Computed values

Crystal	Space group	Case	measured	Method	Remark	Result
iridium dioxide (IrO2)	P42/mnm	under biaxial strain of -2.25% in the (100) plane, other dimensions fixed	-	LDA	-	DOS near E_F (about ±0.2 eV) 0.439 states/eV per atom
NiAs-type palladium monotelluride	-	biaxial ε_∥ = -1.5%, (0001) plane	-	r²SCAN	-	DOS near E_F (about ±0.2 eV) 0.504 states/eV per atom; Fermi-surface average of v_F 5.715 10⁵ m/s; unscreened plasma energy averaged over polarisation directions 5.507 eV; in-plane Drude plasma frequency 4.873 eV; bare c-axis plasma frequency ω_p,c 6.594 eV; orientation-averaged ρλ product 10.78 10⁻¹⁶ Ω m²
Li2AgAl	F-43m	-	-	LDA	-	DOS near E_F (about ±0.2 eV) 0.314 states/eV per atom; Fermi-surface average of v_F 10.10 10⁵ m/s
L12 Pt3Sn	Pm-3m	-	-	PBEsol	-	DOS near E_F (about ±0.2 eV) 0.296 states/eV per atom; Fermi-surface average of v_F 3.161 10⁵ m/s; unscreened plasma energy averaged over polarisation directions 2.357 eV; orientation-averaged ρλ product 30.42 10⁻¹⁶ Ω m²
CaCuS2	P4/mmm	-	-	r²SCAN	doubtful	DOS near E_F (about ±0.2 eV) 0.244 states/eV per atom
α-magnesium metal	-	-	-	PBEsol	-	DOS near E_F (about ±0.2 eV) 0.412 states/eV per atom; Fermi-surface average of v_F 9.920 10⁵ m/s; unscreened plasma energy averaged over polarisation directions 7.750 eV; in-plane Drude plasma frequency 7.605 eV; bare c-axis plasma frequency ω_p,c 8.031 eV; orientation-averaged ρλ product 9.374 10⁻¹⁶ Ω m²
B2 TiRu	-	biaxial ε_∥ = +1%, (001) plane	-	r²SCAN	-	DOS near E_F (about ±0.2 eV) 0.239 states/eV per atom; Fermi-surface average of v_F 6.555 10⁵ m/s; unscreened plasma energy averaged over polarisation directions 4.642 eV; in-plane Drude plasma frequency 4.613 eV; bare c-axis plasma frequency ω_p,c 4.698 eV; orientation-averaged ρλ product 16.72 10⁻¹⁶ Ω m²
K	Im-3m	-1% uniaxial strain along [110]	-	PBE	-	DOS near E_F (about ±0.2 eV) 0.741 states/eV per atom; Fermi-surface average of v_F 8.333 10⁵ m/s
Hf2Al	I4/mcm	lattice fixed to that of Hf2Ni	-	WC	-	DOS near E_F (about ±0.2 eV) 0.876 states/eV per atom
rutile-type rhodium dioxide	-	biaxial ε_∥ = -3%, (110) plane	-	PBEsol	-	DOS near E_F (about ±0.2 eV) 0.556 states/eV per atom; unscreened plasma energy averaged over polarisation directions 3.750 eV; orientation-averaged ρλ product 11.26 10⁻¹⁶ Ω m²; strain energy E_s 40.80 meV per atom; mean in-plane stress (negative in compression) -22.57 GPa
Zr2VCN2	P-3m1	-	-	LAK	doubtful	DOS near E_F (about ±0.2 eV) 0.434 states/eV per atom
CsCdH3	Pm-3m	-	-	PW91	-	DOS near E_F (about ±0.2 eV) 0.077 states/eV per atom
antiperovskite Ni3CdN	-	biaxial ε_∥ = +2%, (001) plane	-	PBE	-	DOS near E_F (about ±0.2 eV) 0.658 states/eV per atom; strain energy E_s 8.270 meV per atom; mean in-plane stress (negative in compression) 5.186 GPa
fcc Ca	Fm-3m	-3% biaxial strain in the (001) plane	-	r²SCAN	-	DOS near E_F (about ±0.2 eV) 1.170 states/eV per atom; Fermi-surface average of v_F 4.467 10⁵ m/s; unscreened plasma energy averaged over polarisation directions 4.550 eV; in-plane Drude plasma frequency 4.578 eV; bare c-axis plasma frequency ω_p,c 4.493 eV; orientation-averaged ρλ product 12.90 10⁻¹⁶ Ω m²
AlB2-type scandium diboride	-	shear strain of +0.75% between the [11-20] and [1-100] directions	-	PBEsol	-	DOS near E_F (about ±0.2 eV) 0.307 states/eV per atom; Fermi-surface average of v_F 6.068 10⁵ m/s; unscreened plasma energy averaged over polarisation directions 5.701 eV; orientation-averaged ρλ product 9.531 10⁻¹⁶ Ω m²; strain energy E_s 0.396 meV per atom; tangential stress 1.742 GPa
WV2Ru	Fm-3m	-	-	PBEsol	-	DOS near E_F (about ±0.2 eV) 0.550 states/eV per atom; Fermi-surface average of v_F 3.112 10⁵ m/s; G_Hill 125.8 GPa; VRH-averaged elastic modulus E 327.3 GPa; c11 495.6 GPa; c12 162.7 GPa
fluorite-type scandium dihydride	-	-	-	PBEsol	-	DOS near E_F (about ±0.2 eV) 0.233 states/eV per atom; Fermi-surface average of v_F 5.660 10⁵ m/s; G_Hill 66.35 GPa; VRH-averaged elastic modulus E 163.9 GPa; c11 167.8 GPa; c12 70.67 GPa
B2 ScRu	-	-	-	PBEsol	-	DOS near E_F (about ±0.2 eV) 0.896 states/eV per atom; Fermi-surface average of v_F 5.320 10⁵ m/s; unscreened plasma energy averaged over polarisation directions 7.551 eV; orientation-averaged ρλ product 6.264 10⁻¹⁶ Ω m²
L12 PtCu3	-	under 6 GPa	-	PBEsol	doubtful	DOS near E_F (about ±0.2 eV) 0.475 states/eV per atom; Fermi-surface average of v_F 5.092 10⁵ m/s
L21 TiAu2In	-	-	-	LDA	-	DOS near E_F (about ±0.2 eV) 0.593 states/eV per atom; Fermi-surface average of v_F 3.964 10⁵ m/s
Ti2CSn MAX phase	-	[0001] axis strained uniaxially by +1%	-	PBEsol	-	DOS near E_F (about ±0.2 eV) 0.465 states/eV per atom; strain energy E_s 1.117 meV per atom; uniaxial stress (+ tensile, − compressive) 2.376 GPa
Cu2RhPt	I4/mmm	on the lattice of Ru2RhPt	-	PBEsol	-	DOS near E_F (about ±0.2 eV) 1.494 states/eV per atom; Fermi-surface average of v_F 2.652 10⁵ m/s; unscreened plasma energy averaged over polarisation directions 5.169 eV; in-plane Drude plasma frequency 5.483 eV; bare c-axis plasma frequency ω_p,c 4.475 eV; orientation-averaged ρλ product 6.546 10⁻¹⁶ Ω m²
fcc iridium	Fm-3m	biaxial ε_∥ = +1.5%, (001) plane	Ir (Fm-3m): product of resistivity and mean free path = 3.8 10⁻¹⁶ Ω m² (film, 295 K, by Fuchs' model, Fuchs-Sondheimer fit of resistivity against thickness)	PBEsol	-	DOS near E_F (about ±0.2 eV) 0.926 states/eV per atom; Fermi-surface average of v_F 7.772 10⁵ m/s; unscreened plasma energy averaged over polarisation directions 10.56 eV; in-plane Drude plasma frequency 10.62 eV; bare c-axis plasma frequency ω_p,c 10.45 eV; orientation-averaged ρλ product 3.709 10⁻¹⁶ Ω m²
WRu2Ag	Fm-3m	-	-	PBE	-	DOS near E_F (about ±0.2 eV) 0.974 states/eV per atom; Fermi-surface average of v_F 3.157 10⁵ m/s